| Compound | Symmetry | Case | Functional | Result | measured |
|---|---|---|---|---|---|
| AgLiSb2Se4 | P2_1/m, monoclinic | - | r²SCAN | bulk modulus 28 GPa | - |
| SrGe2O5 | Cmce | - | r²SCAN | shear modulus 67 GPa; Young's modulus 169 GPa | - |
| MnZnO2 | I-42d, tetragonal | - | r2SCAN+U | volume 12.5 Å³ per atom | - |
| SnK5P3 | P2_1/c, monoclinic | - | HSE | calculated band gap 1.77 eV | - |
| Re2C | P63/mmc | - | r²SCAN | calculated band gap 0.00 eV | - |
| cubic barium stannate | - | - | HSE | calculated least direct gap 2.95 eV | smallest direct gap = 3.57 eV (cubic perovskite, single crystal, 300 K, STEM-EELS) |
| Sn3NaCs2Sb3 | P3m1, trigonal | temperature: 300 | r2SCAN+rVV10 | lattice thermal conductivity along c at 300 K by the Boltzmann equation in r2SCAN 0.63 W/(m K) | - |
| BiGeTe3 | Cmc21 | temperature: 900, bands: hse06 | Boltzmann transport with scattering in proportion to the density of states (r2SCAN's bands fitted to HSE06's, with spin-orbit coupling) | Seebeck coefficient without doping at 900 K, with scattering in proportion to the density of states -138 μV/K | - |
| NbTiInO6 | P4_2nm, tetragonal | - | r²SCAN | density 5.58 g/cm³; energy above competing phases 51 meV/atom; cohesive energy 6.11 eV/atom | - |
| BeZnO2 | I-42d, tetragonal | - | r²SCAN | formation energy -2.26 eV per atom | - |
| V2TiC3 | Immm, orthorhombic | (001) facet | r²SCAN | work function 4.05 eV | - |
| BePt8Ir8Si7 | F-43m, cubic | - | r²SCAN | net magnetic moment 0.00 μB per atom | - |